Task: estimate the EAM (force field) result for CoPt2Ni in Cmmm, no. 65 (remark: not the ground state).
Answer: volume 12.8 Å³ per atom

Task: estimate the PET-MAD-S 1.6 (machine-learned potential) result for La2Zr2O7 pyrochlore.
Answer: volume 14.3 Å³ per atom
When it is measured, the volume is 14.26 Å³/atom (diffraction).

Q: What does DFT (LDA) give for Ti2Fe4SnC in P4/mmm (at 5 GPa)?
A: The volume is 10.9 Å³ per atom.

Task: estimate the DFT (PBEsol) result for Ta2VNb3C6 in C2/m, no. 12 (biaxial ε∥ = +1.5%, (100) plane).
Answer: volume 10.9 Å³ per atom

Task: estimate the DFT (PBEsol) result for Na4VSiF12 in R-3m, no. 166.
Answer: volume 12.4 Å³ per atom

Task: estimate the PET-MAD-S 1.6 (machine-learned potential) result for Cu2Cd2N in P4/mmm, no. 123 (P = 3 GPa).
Answer: volume 14.5 Å³ per atom

Q: What does PET-OMAD-S (machine-learned potential) give for MoN in P6_3/mmc, no. 194 (P = 4 GPa)?
A: The volume is 9.7 Å³ per atom.
As measured, MoN (P63mc) at ambient pressure has a volume of 10.01 Å³/atom (diffraction).

Q: What does rev-vdW-DF2 give for ordered PbS0.25Se0.75 in Pm, no. 6 (P = 6 GPa)?
A: The volume is 25.0 Å³ per atom.

Q: What does DFT (PBEsol) give for TiNbS4 in Cmmm, no. 65?
A: The volume is 19.3 Å³ per atom.

Task: estimate the DFT (r2SCAN) result for CaHgOS in P6_3mc, no. 186 (biaxial ε∥ = +0.8%, (0001) plane).
Answer: volume 20.0 Å³ per atom

Task: estimate the DFT (PBE) result for NiFe2 in Fm-3m, no. 225.
Answer: volume 13.9 Å³ per atom

Task: estimate the PET-OMAD-S (machine-learned potential) result for Mg3Pb3S5Se in P3m1.
Answer: volume 21.9 Å³ per atom

Task: estimate the DFT (PBE) result for Sc2GaAl3N6 in Cm, no. 8 (biaxial ε∥ = -2%, (100) plane).
Answer: volume 9.5 Å³ per atom

Task: estimate the PET-OMat-S+D3(BJ) (machine-learned potential) result for phenacite-type Ge3N4 (uniaxial strain ∥ [1-100]: -2.25%).
Answer: volume 12.4 Å³ per atom

Q: What does MACE-MPA-0 (machine-learned potential) give for Mn3Ni2AgP3 in Amm2?
A: The volume is 12.9 Å³ per atom.

Q: What does DFT (r2SCAN) give for cubic perovskite CsCdBr3?
A: The volume is 34.2 Å³ per atom.
As measured, it has a volume of 30.28 Å³/atom (diffraction).

Q: What does DFT (r2SCAN) give for KLaSn2O6 in Pmm2, no. 25?
A: The volume is 13.4 Å³ per atom.

Task: estimate the PET-OMAD-S (machine-learned potential) result for InGaZnO4 in R3m, no. 160 (uniaxial strain ∥ [0001]: -4.5%).
Answer: volume 11.5 Å³ per atom

Q: What does PET-OMAD-S (machine-learned potential) give for ordered LiTa0.5Nb0.5O3 in R3, no. 146 (uniaxial strain ∥ [0001]: -1%)?
A: The volume is 10.5 Å³ per atom.

Q: What does WC give for In2O in Pn-3m, no. 224?
A: The volume is 22.0 Å³ per atom.

Q: What does Stillinger-Weber (force field) give for ordered HgSe0.5Te0.5 in P-4m2, no. 115?
A: The volume is 30.9 Å³ per atom.

Task: estimate the DFT (LDA) result for Ni2InAs in Pmn2_1, no. 31.
Answer: volume 14.2 Å³ per atom

Task: estimate the PET-MAD-S 1.6 (machine-learned potential) result for RuNiGe2 in P2_1, no. 4 (biaxial ε∥ = +0.5%, (010) plane).
Answer: volume 13.5 Å³ per atom

Task: estimate the PET-MAD-S 1.6 (machine-learned potential) result for ordered Hf0.5Ti0.5NbO4 in Pm, no. 6 (P = 2 GPa).
Answer: volume 11.6 Å³ per atom

Task: estimate the rigid-ion Morse (force field) result for ordered Mg0.75Zn0.25O in R-3m, no. 166.
Answer: volume 9.4 Å³ per atom

Task: estimate the TPSS result for ordered In0.5Ga0.5N in P4/mmm, no. 123 (P = 20 GPa).
Answer: volume 10.5 Å³ per atom

Task: estimate the PET-OMat-S (machine-learned potential) result for ordered Sn0.2Si0.8C in R3m, no. 160 (uniaxial strain ∥ [11-20]: -1.5%).
Answer: volume 11.5 Å³ per atom

Task: estimate the SevenNet-0 (machine-learned potential) result for ilmenite-type MnSnO3.
Answer: volume 12.6 Å³ per atom
As measured, MnSnO3 (R-3) has a volume of 12.02 Å³/atom (diffraction).

Task: estimate the DFT (PBEsol) result for CsYO2 in P6_3/mmc, no. 194.
Answer: volume 18.0 Å³ per atom

Task: estimate the DFT (r2SCAN) result for polar orthorhombic HfO2 in Pca2_1, no. 29 (P = 2.5 GPa).
Answer: volume 10.9 Å³ per atom
When HfO2 (P21/c) at ambient pressure is measured, the volume is 11.53 Å³/atom (diffraction).

Task: estimate the PET-OMat-S (machine-learned potential) result for HfSi5C5Sn in P3m1.
Answer: volume 13.2 Å³ per atom

Task: estimate the MACE-MPA-0 (machine-learned potential) result for Pb2LaNbO6 in Pmm2, no. 25 (uniaxial strain ∥ [001]: -3%).
Answer: volume 17.9 Å³ per atom